Computed values

Compound  Space group  Case  Theory  Remark  Result  experiment
Al<sub>4</sub>Ta<sub>2</sub>Sc  I4/mmm  Ti incorporated on the Ta sublattice (TiTa), 1 in 8  DFT (r2SCAN)  -  density of electronic states g(E) within roughly 0.4 eV on either side of the Fermi level 0.473 states/eV per atom  -
PtFeSc<sub>2</sub>  Fm-3m  neutral Pt on the Fe site (PtFe), 32-atom cell  DFT (r2SCAN)  doubtful: the cells may be in different spin or electronic states, so their differences needn't come from the stated change  density of electronic states g(E) within roughly 0.4 eV on either side of the Fermi level 0.722 states/eV per atom; M<sub>tot</sub> per cell 3.944 Bohr magnetons  -
Sc6NiZn5  Cmmm  (010) surface, 13.9 Å film  r2SCAN+rVV10  -  density of electronic states g(E) within roughly 0.2 eV on either side of the Fermi level 0.645 states/eV per atom  -
Zn<sub>5</sub>Ni<sub>2</sub>La  Immm  -  DFT (r2SCAN)  -  unit-cell edge length a 3.895 angstrom; lattice constant b 7.160 angstrom; unit-cell parameter c 9.326 angstrom; mass density 7.447 g/cm³; avg. NN distance r<sub>NN</sub> 2.477 angstrom; shortest interatomic distance 2.374 angstrom  -
L12 PdCu3  Pm-3m  -  r2SCAN+SOC  -  density of electronic states g(E) within roughly 0.4 eV on either side of the Fermi level 0.356 states/eV per atom  -
anti-CdI2-type Ti<sub>2</sub>O  -  Al incorporated on the Ti sublattice (AlTi), 1 in 18  OFR2  -  density of electronic states g(E) within roughly 0.4 eV on either side of the Fermi level 0.367 states/eV per atom  -
AlNdSiGe  P3m1  -  MACE-MPA-0 (machine-learned potential)  -  transverse elastic wave velocity in the polycrystal 2.365 km s⁻¹; Debye temperature Θ<sub>D</sub> from the average sound velocity 283.6 K  -
Ti2Nb3Ru5  -  (100) film, about 13 Å thick ({211} on the underlying cubic axes), with Co for the outermost Ru  HISS  -  work function Φ 4.06 eV  -
fluorite-type Sn<sub>2</sub>Pt  Fm-3m  -  DFT (LDA)  -  volume per atom 21.8 Å³/atom  volume = 22.19 Å³/atom (diffraction)
SbSeCl  R-3m  two-dimensional crystal, 1 layer  HSE12+SOC  doubtful  electron affinity χ 5.19 eV  -
Ga<sub>6</sub>Ag  P4/mmm  neutral missing Ga atom (VGa) (12-fold site), 28-atom cell, Ga-rich  DFT (LDA)  doubtful: it includes the strain energy of another functional's geometry  formation enthalpy 0.40 eV  -
AgAuSr  Pnma  -  hybrid DFT (HSE06)  doubtful  density of electronic states g(E) within roughly 0.4 eV on either side of the Fermi level 0.324 states/eV per atom  -
TaSi<sub>2</sub>  P3<sub>1</sub>12  -  HISS+SOC  -  density of electronic states g(E) within roughly 0.4 eV on either side of the Fermi level 0.236 states/eV per atom  -
NiAs-type AlAs  P6<sub>3</sub>/mmc  Cr incorporated on the Al sublattice (CrAl), 1 in 18  DFT (PBEsol)  -  substitution energy E<sub>sub</sub> 0.50 eV  -
CoZr<sub>5</sub>Sb<sub>3</sub>  P6<sub>3</sub>/mcm  Cu incorporated on the Co sublattice (CuCo), 1 in 4  DFT (PBEsol)  -  density of electronic states g(E) within roughly 0.4 eV on either side of the Fermi level 0.690 states/eV per atom  -
BaZn3Ga4  P4/mmm  neutral Ba vacancy, 32-atom cell, from the pure elements  hybrid DFT (HSE06)  doubtful: it includes the strain energy of another functional's geometry  formation enthalpy 3.29 eV  -
ordered Cs<sub>0.5</sub>K<sub>0.5</sub>NaTe  P-3m1  (10-10) facet, 13.9 Å film  hybrid DFT (HSE06)  -  electron affinity χ 2.48 eV  -
Pd<sub>5</sub>Fe<sub>2</sub>  C2/c  -  PET-OMat-S (machine-learned potential)  -  volume per atom 14.6 Å³/atom  -
Rb2MnBr4  I4/mmm  Se substituting for Br (next to 1 Mn), 1 in 16  SOGGA11  -  M<sub>tot</sub> per cell 1 Bohr magnetons; largest on-site spin moment 4.419 Bohr magnetons  -
In3Se4  R-3m  sheet, 1 layer  HSE06+D3(BJ)  doubtful: it includes the strain energy of another functional's geometry  formation energy from the elements -0.55 eV/atom  -
LaPt  Fm-3m  -  DFT (r2SCAN)  -  theoretical VBM–CBM gap 0.00 eV  LaPt (Cmcm): band gap = 0 eV (a metal, no gap)
IrSc<sub>2</sub>Mg  -  (110) slab, about 9 Å thick (on the ordered crystal's own axes), with Co for the outermost Ir  hybrid DFT (HSE06)  -  density of electronic states g(E) within roughly 0.2 eV on either side of the Fermi level 0.643 states/eV per atom  -
InNi<sub>6</sub>Ta  P4/mmm  -  AM05  -  density of electronic states g(E) within roughly 0.4 eV on either side of the Fermi level 0.446 states/eV per atom  -
MgCr3Fe2O8  R3m  neutral Fe vacancy (6-fold site), 28-atom cell  DFT (r2SCAN)  -  density of electronic states g(E) within roughly 0.4 eV on either side of the Fermi level 0.163 states/eV per atom; spin polarisation in the vicinity of the Fermi level 99.06 %; M<sub>tot</sub> per cell 12 Bohr magnetons; largest on-site spin moment 3.994 Bohr magnetons  -